Cu₂AgAl₃S₆ in C2, monoclinic
functional: DFT (PBEsol)
hole effective mass (harmonic mean over directions): 0.551 m₀
G_VRH: 29.31 GPa
E_VRH: 78.99 GPa
max. Γ phonon freq. (computed cell): 444.9 cm-1
mixing enthalpy with respect to P4̄m2 CuAlS₂ and P4̄m2 AgAlS₂: 8.517 meV/atom
isotropic Poisson ratio (VRH): 0.348

Heusler MnCo₂Si, under biaxial strain of +1% in the (001) plane, other dimensions fixed
functional: r2SCAN meta-GGA
magnetic moment per atom: 1.25 μB/atom
measured: unstrained MnCo2Si (Fm-3m): saturation moment per atom 1.27 μB (ground state)

AgF₂ in P2₁/c, monoclinic, under biaxial strain of +1% in the (001) plane, other dimensions fixed
functional: DFT (PBEsol)
theoretical bandgap energy: 0.00 eV
measured: unstrained AgF2 (alpha-AgF2, Pbca): band gap 2.2 eV (ceramic, spectroscopic ellipsometry)

K₃HF₂ in P3̄m1, trigonal
functional: DFT-LDA
formation energy from the elements: -2.04 eV per atom